Calculated properties

Crystal & Space group & Case & Functional & Volume per atom [Å3/atom] & lab value \\
\hline
CsFe$_{2}$LiO$_{4}$ & #4 & - & r²SCAN & 16 & - \\
AgCaSb & #62 & - & GGA-PBE & 25 & volume 24.75 Å³/atom (diffraction) \\
CuPSiZr & #129 & - & r²SCAN & 15 & - \\
Mn2SbI & P4mm & - & r²SCAN+rVV10 & 29 & - \\
Gd$_{2}$O$_{6}$W & #68 & - & r²SCAN+rVV10 & 13 & - \\
S$_{2}$SeTeW$_{2}$ & #6 & - & r²SCAN+D4 & 21 & - \\
NaNi$_{2}$S$_{2}$ & #139 & - & r²SCAN+rVV10 & 16 & - \\
Hf$_{2}$O$_{7}$W & #147 & - & GGA-PBE & 15 & - \\
BC$_{2}$LuMg & #160 & - & r²SCAN & 13 & - \\
BRe$_{3}$ & #63 & - & r²SCAN & 12 & volume 12.21 Å³/atom (diffraction) \\
BeC$_{2}$Ca & #38 & - & r²SCAN & 12 & - \\
Cs$_{2}$ILaO$_{6}$ & #186 & - & r²SCAN+rVV10 & 18 & - \\
trigonal YAuTe$_{2}$ & P$\bar{3}$m1 & - & r²SCAN+rVV10 & 28 & - \\
Ca2PbCl6 & Immm & - & r²SCAN+rVV10 & 26 & - \\
Ge$_{4}$K$_{4}$Ni & #82 & - & r²SCAN & 34 & - \\
1T-HfSe$_{2}$ & #164 & - & r²SCAN+D3 & 25 & - \\
H$_{7}$Li$_{3}$Pd & #8 & - & r²SCAN & 10 & - \\
AlCu$_{2}$ScY & #136 & - & r²SCAN & 19 & - \\
TlCu2S2 & I4/mmm & no spin & r²SCAN & 19 & TlCu2S2 (I4/mmm): volume 19.09 Å³/atom (diffraction) \\
CCa$_{2}$Co$_{2}$Si & #71 & - & r²SCAN & 17 & - \\
Cl$_{3}$NiTl & #166 & - & r²SCAN+U+rVV10 & 23 & - \\
Cu$_{4}$KSi$_{2}$ & #166 & - & r²SCAN+rVV10 & 17 & - \\
CaF$_{4}$Sn & #129 & - & HSE06+D3 & 14 & - \\
Br$_{2}$Sn & #62 & - & r²SCAN+rVV10 & 33 & - \\
B$_{2}$Ba$_{3}$O$_{6}$ & #15 & - & r²SCAN & 16 & - \\
Zn2PN3 & Cmc21 & - & r²SCAN & 10 & - \\
H$_{3}$Ti$_{4}$ & #141 & - & r²SCAN & 11 & - \\
BaZn6Al2 & R-3m & - & r²SCAN & 19 & - \\
CoCN2 & P63/mmc & - & r²SCAN & 10 & volume 10.49 Å³/atom (293 K, diffraction) \\
LuO$_{6}$Sr$_{2}$W & #12 & - & r²SCAN+U & 14 & - \\
CoMn$_{2}$Pd$_{4}$ & #10 & - & r²SCAN & 14 & - \\
FeMgRhS$_{4}$ & #74 & - & r²SCAN & 18 & - \\